Calculated properties

gamma-GaSe in R3m by DFT (LDA) (remark: without LO-TO splitting) => highest optical phonon frequency at Γ 317 1/cm; vs experimental value: highest zone-centre phonon = 307.4 cm⁻¹ (γ, single crystal, 298 K, A1 mode, Raman scattering)
Pb2ZrTiO6 in Pmm2, -0.75% uniaxial strain along [100] by DFT-PBEsol => volume 14 Å³ per atom
TaMoN in P4/nmm by LAK => N(E) within ~0.2 eV of EF 0.250 states/eV per atom
NaLiAsPN4 in I-4, +0.75% uniaxial strain along [001] by DFT-PBEsol => a-axis length 4.936 Å, c-axis length 7.196 Å, volumetric mass density 3.635 g/cc, nearest-neighbor distance averaged over all atoms 1.821 Å, shortest N–neighbor distance in the first coordination shell 1.649 Å, maximum first-shell N–neighbour separation r_max 1.811 Å
HgZnS2 in P3m1, +1.6% uniaxial strain along [0001] by GW (G₀W₀@PBE) => computed smallest valence-to-conduction band gap at the same k-point 0.825 eV
chalcopyrite MgSiN2 in I-42d, at 2.5 GPa by DFT-PBE => volume 11 Å³ per atom
EuY2Se4 in Pnma by PBE+U => volume 28 Å³ per atom
TaW3Ag in Cm, at 7.5 GPa by DFT-r2SCAN => volume 16 Å³ per atom
A15 Ta3Au by EAM (force field) => min. optical phonon freq. at Γ (imag. as negative) 64.41 1/cm
Al8O8TeSe3 in C2/m by DFT-PBEsol => volume 15 Å³ per atom
TiO2 in P42/nmc by r2SCAN0 => computed smallest valence-to-conduction band gap at the same k-point 5.134 eV; vs experimental value: TiO2 (anatase, I41/amd): smallest direct gap = 3.98 eV (experiment quoted from earlier work)
TiTa2Si6 in C222 by DFT-PBEsol => maximum first-shell Ta–neighbour separation r_max 2.768 Å
HfNbN2 in P4/mmm by DFT-PBEsol => N(E) within ~0.2 eV of EF 0.424 states/eV per atom, G_VRH 162.5 GPa, E_VRH 415.0 GPa, second-order elastic constant C11 518.3 GPa, second-order elastic constant C12 291.8 GPa, second-order elastic constant C13 125.0 GPa
ZrN in P63/mmc, -1.5% biaxial strain in the (0001) plane by DFT-PBEsol => N(E) within ~0.2 eV of EF 0.277 states/eV per atom, strain energy per atom 10.13 meV atom⁻¹, avg. in-plane stress (+ = tension) -9.068 GPa
K4PbTe3 in I4/mcm by DFT-r2SCAN => computed energy band gap 1.4 eV
rock-salt SrO in Fm-3m by GW (G₀W₀@PBE) => computed smallest valence-to-conduction band gap at the same k-point 5.091 eV; vs experimental value: smallest direct gap = 5.79 eV (NaCl type, single crystal, 2 K, direct gap at X point)
Mo3Ir in Pmm2 by DFT-PBEsol => volume 15 Å³ per atom
B2 NbRu in Pm-3m by MACE-MPA-0 (machine-learned potential) => volume 16 Å³ per atom; vs experimental value: volume = 16.14 Å³/atom (diffraction)
Zr3N in R-3c, -2.25% biaxial strain in the (0001) plane by DFT-PBEsol => relative change in the (0001) interplanar spacing 1.963 %
Ba3CrO4F in I4/mcm by PBE+U => E_form -2.9 eV per atom
RuCuAl2 in P4mm by DFT-PBEsol => E_form -0.5 eV per atom
Sc2InGaSe6 in R3 by MACE-MPA-0 (machine-learned potential) => min. optical phonon freq. at Γ (imag. as negative) 42.26 1/cm
Co2PdNi3 in P3m1, -4.5% biaxial strain in the (0001) plane by DFT-PBEsol => N(E) within ~0.2 eV of EF 1.102 states/eV per atom, spin polarization P close to the Fermi level -69.87 %, maximum atom-resolved spin moment 1.696 μ_B, avg. in-plane stress (+ = tension) -28.01 GPa
rock-salt PbTe in Fm-3m by MACE-MPA-0 (machine-learned potential) => G_VRH 20.38 GPa, E_VRH 51.97 GPa, second-order elastic constant C11 91.37 GPa, second-order elastic constant C12 12.09 GPa, second-order elastic constant C44 12.61 GPa, Hill-averaged Poisson ratio 0.275; vs experimental value: shear modulus = 22.6 GPa, Young's modulus = 54.1 GPa (rock salt, ultrasonic sound velocity), C11 = 107.95 GPa (altaite, 298 K), C12 = 7.64 GPa (single crystal, 303.2 K), C44 = 13 GPa (altaite, 298 K), Poisson's ratio = 0.26
Ti3NbN4 in P4/mmm, +2.4% uniaxial strain along [110], other dimensions held by DFT-PBE (remark: doubtful) => strain energy per atom 9.543 meV atom⁻¹
CaSe2 in I4/mmm, +3% uniaxial strain along [001] by HSE06@PBE => computed energy band gap 0.9 eV
ZnNiO2 in R-3m, on the lattice of CdNiO2 by LDA (VWN) => total magnetic moment per atom 0.5 μB/atom
BaCu2SnSe4 in Ama2, -3% biaxial strain in the (001) plane, other dimensions held by HSEsol => computed smallest valence-to-conduction band gap at the same k-point 1.424 eV; vs experimental value: unstrained BaCu2SnSe4 (Ama2): band gap = 1.8 eV
HfSiO4 in P2 by SevenNet-l3i5+D3(BJ) (machine-learned potential) => volume 15 Å³ per atom; vs experimental value: HfSiO4 (I41/amd): volume = 10.73 Å³/atom (diffraction)
Pt3S3Te2Se, sheet, -1% biaxial strain in its plane by DFT-PBE => strain energy per atom 2.539 meV atom⁻¹, mean normal membrane stress (tension positive) -0.886 N/m
hcp Pd, +2.25% shear strain between [1-100] and [0001] by DFT-r2SCAN => min. optical phonon freq. at Γ (imag. as negative) 61.35 1/cm
LiNiRuO4 in P21 by PBE+U => maximum atom-resolved spin moment 1.790 μ_B